Computed values

When the (100) Sc6Te2Se surface (space group C2/m, No. 12) is calculated with r2SCAN, the workfunction is 3.69 eV.
When N_O in SnGe3O8 (space group Immm, No. 71) is calculated with the study of a defect (r2SCAN, against HSE06's band edges), the formation energy of the defect with the Fermi level at mid-gap, under growth conditions that favour it is 2.41 eV.
When In3Se4 (space group R-3m, No. 166) is calculated with r2SCAN+rVV10, the mean atomic volume is 25.2 Å^3/atom.
When SrW2O6 (space group Pnma, No. 62) is calculated with HSE06, the crystallographic density Dx is 7.73 g/cm^3 and the energy relative to competing phases is 99 meV/atom.
We ran r2SCAN on the (210) TiTaN2 surface (space group P4/mmm, No. 123) and found that its workfunction is 3.05 eV.
We ran r2SCAN+rVV10 on the (10-12) BiSc4Te3 surface (space group P-6m2, No. 187) and found that its specific surface energy is 1.01 J/m^2.
When In3GaO6 (space group R-3, No. 148) is calculated with the study of doping limits (r2SCAN, against HSE06's band edges), the n-type doping limit below the conduction band minimum is -1.77 eV and the p-type pinning energy relative to the VBM is 1.10 eV.
When the (21-31) MgAg6Zn6 surface (space group R-3, No. 148) is calculated with RPBE (remark: on (21−31), next to Mg and Zn), the dissociative chemisorption energy of O2 with fragments on neighbouring sites at the RPBE level is -5.04 eV.
We ran r2SCAN on ThMnSi2 (space group Cmcm, No. 63) and found that its crystallographic density Dx is 7.72 g/cm^3, its energy relative to competing phases is 5 meV/atom, its atomization energy per atom is 5.25 eV per atom and its N(EF) is 0.60 per eV per atom.
We ran r2SCAN on the (11-20) surface of YNiZn (space group P-62m) (no spin) and found that its specific surface energy is 1.37 J/m^2.
We ran the study of adsorption in HSE06+D4 (starting from r2SCAN's structures) on the (102) surface of Hg2SnSiP4 (space group I-42m) and found that its E_ads of CO (HSE06+D4) is -0.89 eV.
When the (112) surface of GdFe2SiC (space group Cmcm) is calculated with r2SCAN, the oxygen adsorption energy calculated with the r²SCAN functional is -1.507 eV.
When HfZr3O (space group Pm-3m, No. 221) is calculated with r2SCAN, the crystallographic density Dx is 8.34 g/cm^3, the energy relative to competing phases is 38 meV/atom, the atomization energy per atom is 6.44 eV per atom and the N(EF) is 0.68 per eV per atom.
When the (121) surface of Ta4W (space group I4/m) is calculated with PBEsol, the workfunction is 4.82 eV.
When FeNiSb4 (space group P2/m, No. 10) is calculated with r2SCAN, the modulus of rigidity is 46 GPa and the elastic modulus is 117 GPa.
When TiNiAs2 (space group Pnma, No. 62) is calculated with r2SCAN, the net magnetization is 0.00 μ_B/atom.
We ran r2SCAN on Ti4RhAg (space group P4/mmm) and found that its theoretical electronic band gap is 0.00 eV.
When PdAsS (space group Pbcn) is calculated with HSE06+D3, the theoretical electronic band gap is 1.49 eV.
We ran PBEsol on HoTcAl (space group Imma, No. 74) (remark: 4f moments left out) and found that its net magnetization is 0.00 μ_B/atom.
When TiO (cubic, Fm-3m) is measured, the density is 4.93 g/cm³. When TiO (phase not stated) is measured, the cohesive energy is 1238.8 kJ/mol, or 6.4197 eV per atom (enthalpy of atomisation at 298.15 K). When TiO (space group P-62m) is calculated with r2SCAN, the crystallographic density Dx is 5.17 g/cm^3, the energy relative to competing phases is -70 meV/atom, the atomization energy per atom is 6.55 eV per atom and the N(EF) is 0.09 per eV per atom.
We ran r2SCAN on Sc5Rh2 (space group C2/c, No. 15) and found that its crystallographic density Dx is 4.84 g/cm^3, its energy relative to competing phases is 19 meV/atom, its atomization energy per atom is 5.05 eV per atom and its N(EF) is 1.02 per eV per atom.
We ran r2SCAN on the (001) Sc2TiN3 surface (space group I4/mmm, No. 139) and found that its non-dissociative H2 adsorption energy with the r2SCAN functional is -0.08 eV.
When Sr6ZrO8 (space group Fm-3m, No. 225) is calculated with r2SCAN, the separation between the STH level and the top of the valence band is 1.67 eV and the EST (hole) is 0.617 eV.
When the (01-12) dolomite-type SrSn(BO3)2 surface is calculated with r2SCAN, the non-dissociative H2 adsorption energy with the r2SCAN functional is -0.13 eV.
We ran r2SCAN on V_Ga⁰ in defect chalcopyrite CdGa2Se4 (space group I-4, No. 82) and found that its change in total cell magnetization due to one vacancy is 1 Bohr magnetons.
We ran r2SCAN on the (11-3) surface of Ta2Ni7 (space group C2/m) (no spin) and found that its specific surface energy is 2.48 J/m^2.
Experimentally, Zn0.75Mg0.25S (alloy, P63mc) has a band gap of 3.95 eV (film, 300 K, optical transmission). When MgZn3S4 (space group P-43m, No. 215) is calculated with G0W0 with the Wannier-Mott model (from r2SCAN) (remark: with the binding by the Wannier-Mott model), the theoretical G0W0+BSE optical gap is 4.00 eV and the lowest direct exciton energy (G0W0+BSE) is 4.00 eV.
We ran r2SCAN on Mn3Ga2O8 (space group C2/m, No. 12) and found that its theoretical electronic band gap is 1.35 eV.
When Zr4TaC5 (space group I4/mmm, No. 139) is calculated with r2SCAN, the bulk modulus K is 249 GPa.
We ran r2SCAN+rVV10 on MgHgSe2 (space group P-4m2) and found that its mh* along the lightest direction is 0.77 m_0, its highest hole effective mass in any crystal direction is 1.08 m_0, its splitting between the spin-up and spin-down valence band maxima is 0.00 eV and its vertical energy spacing from the valence band edge to the next band below is 0.00 eV.
When Ge19Sb4I4 (space group P-43n, No. 218) is calculated with HSEsol, the net magnetization is 0.00 μ_B/atom.
We ran r2SCAN on ScMnSi (space group Pnma, No. 62) and found that its formation energy is -0.68 eV per atom.